r²SCAN predicts that the (001) surface of Y2Nb2C3 (space group C2/m) (10.9 Å film) has a surface energy σ of 1.75 J/m².
HSE predicts that La4Cs4Se3STe4 (space group R3m, no. 160) has a V/N of 39.3 A^3/atom.
HISS predicts that the point defect C_B in manganese cobalt boride (Mn2Co21B6) (space group Fm-3m, no. 225) (1 in 6) has an electronic density of states near the Fermi level (within about 0.4 eV) of 0.150 states/eV per atom, a spin polarization P close to the Fermi level of 23.05 %, a net μ_spin per cell of 42 μB and a max. atomic spin moment ms of 4.008 μB.
HSE gives the point defect V_B⁰ (site 1 of 3) in Sr2H3B5O11 (space group C2, no. 5) (42-atom cell, from the pure elements) a ΔEf of 11.49 eV.
SevenNet-l3i5 (machine-learned potential) predicts that Sn substituting for Ge in PdNiGe (space group P4/nmm) (1 in 8) has a ΔE_sub of 0.39 eV.
LDA predicts that a (10-10)-oriented surface of titanium cobalt germanide (TiCoGe) (space group P6_3mc, no. 186) (10.3 Å film) has a computed E_gap of 0.00 eV.
r2SCAN+D3(BJ) predicts that the point defect As_Te in In2TeSe (space group P-6m2, no. 187) (25% As) (remark: doubtful) has a net μ_spin per cell of 0.143 μB and a max. atomic spin moment ms of 0.049 μB.
r²SCAN predicts that BaZnOS(11-20) surface (space group P3m1, no. 156) (4.0 Å film) has an IP of 4.32 eV.
GGA-PBEsol gives the point defect V_Ca⁰ (site 3 of 3) in Ba-Ca-Mg compound BaCa6Mg2 (space group P4/mmm, no. 123) (36-atom cell) an electronic density of states near the Fermi level (within about 0.4 eV) of 1.236 states/eV per atom.
MS0 gives the Sc-Ti-Mn compound ScTiMn4 (space group F-43m, no. 216) (remark: doubtful) an electronic density of states near the Fermi level (within about 0.4 eV) of 0.591 states/eV per atom, a spin polarization P close to the Fermi level of -3.94 % and a max. atomic spin moment ms of 1.290 μB.
GGA-PBEsol gives the point defect V_Al⁰ in Ba-Au-Al-Sn compound BaAu2AlSn (space group P4/nmm, no. 129) (30-atom cell) an electronic density of states near the Fermi level (within about 0.4 eV) of 0.439 states/eV per atom.
GGA-PBEsol gives the (100) surface of Ta4Ru (space group I4/m) (7.2 Å film) a surface energy σ of 3.04 J/m².
HSE gives the (101) surface of V5Mo4Rh (space group P4/mmm) (11.9 Å film) a computed E_gap of 0.00 eV.
r2SCAN+rVV10+SOC predicts that CrSb3S8 (space group R-3m, no. 166) has an electronic density of states near the Fermi level (within about 0.4 eV) of 0.283 states/eV per atom, a max. atomic spin moment ms of 2.705 μB and a maximum absolute local orbital moment of 0.018 μB.
HSE predicts that calcium copper silicide (CaCuSi2) (space group Cmcm, no. 63) has an electronic density of states near the Fermi level (within about 0.4 eV) of 0.230 states/eV per atom.
RS-DDH gives AgCNS (space group Pnnm, no. 58) a computed widest gap in the density of states around EF of 4.462 eV and a computed energy gap between occupied and unoccupied states of 4.462 eV. When AgCNS (C2/c) is measured, the band gap is 3.4 eV (powder, nanostructure, diffuse reflectance).
GGA-PBEsol gives a (010)-oriented surface of beryllium mercury zinc telluride (BeHgZnTe3) (space group Imm2, no. 44) (4.3 Å film) a surface energy σ of 0.26 J/m².
GGA-PBEsol gives francium lead fluoride (FrPbF3) (space group Pm-3m, no. 221) a computed widest gap in the density of states around EF of 2.664 eV and a computed energy gap between occupied and unoccupied states of 2.664 eV.
HSE gives W2OF8 (space group C2/m, no. 12) a computed widest gap in the density of states around EF of 5.072 eV and a computed energy gap between occupied and unoccupied states of 1.066 eV.
HSE gives potassium silver bromide (K2AgBr5) (space group I4mm, no. 107) a computed E_gap of 0.68 eV.
LDA gives the point defect v_V⁰ in vanadium boride (VB3) (space group C2/m, no. 12) (24-atom cell) an electronic density of states near the Fermi level (within about 0.4 eV) of 0.238 states/eV per atom.
GGA-PBEsol predicts that the Sc-Hf-Ir compound ScHfIr2 (space group Immm, no. 71) has an electronic density of states near the Fermi level (within about 0.4 eV) of 0.538 states/eV per atom, a G_VRH of 75.92 GPa, a Young's modulus E in the Hill approximation of 202.5 GPa, a polycrystalline Poisson's ratio ν (Hill average) of 0.334, a longitudinal sound velocity vl (polycrystalline) of 4.480 km s⁻¹ and an aggregate shear-wave velocity VS of 2.238 km s⁻¹.
WC predicts that Co2WSiGe (space group Cmcm, no. 63) has a computed E_gap of 0.00 eV.
MACE-MPA-0 (machine-learned potential) predicts that the point defect Al_Cd in cesium cadmium bromide (Cs3CdBr5) (space group I4/mcm, no. 140) (1 in 4) has a ΔE_sub of 0.26 eV.
HSE predicts that a (110)-oriented surface of V-Rh compound V2Rh3 (space group Immm, no. 71) (8.6 Å film) has an electronic density of states near the Fermi level (within about 0.2 eV) of 0.789 states/eV per atom.
GGA-PBEsol predicts that the (100) surface of MgZrTiO5 (space group C2/m) (10.0 Å film) has a surface energy σ of 1.33 J/m².
rVV10 predicts that a sheet of cobalt selenide (CoSe) (space group R-3m, no. 166) (2 layers) has a work function of 4.53 eV.
r²SCAN predicts that the point defect P_N (site 5 of 6) in tantalum molybdenum nitride (TaMo7N8) (space group Cm, no. 8) (1 in 16) has an electronic density of states near the Fermi level (within about 0.4 eV) of 0.393 states/eV per atom.
GGA-PBEsol gives the point defect V_N⁰ in zirconium titanium nitride (ZrTiN2) (space group I4_1/amd, no. 141) (32-atom cell) an electronic density of states near the Fermi level (within about 0.4 eV) of 0.415 states/eV per atom.
r2SCAN+D4 gives Li4CuNBr2(100) surface (space group Immm, no. 71) (3.6 Å film) a surface energy σ of 0.71 J/m².
MVS predicts that the (11-20) surface of InAl3N4 (space group R3m) (6.4 Å film) has an IP of 5.54 eV.
HSE gives the point defect Mn_V (12-fold site) in LaVOSe2 (space group C2/m, no. 12) (1 in 6) an electronic density of states near the Fermi level (within about 0.4 eV) of 0.048 states/eV per atom, a spin polarization P close to the Fermi level of 77.50 %, a net μ_spin per cell of 14 μB and a max. atomic spin moment ms of 3.580 μB.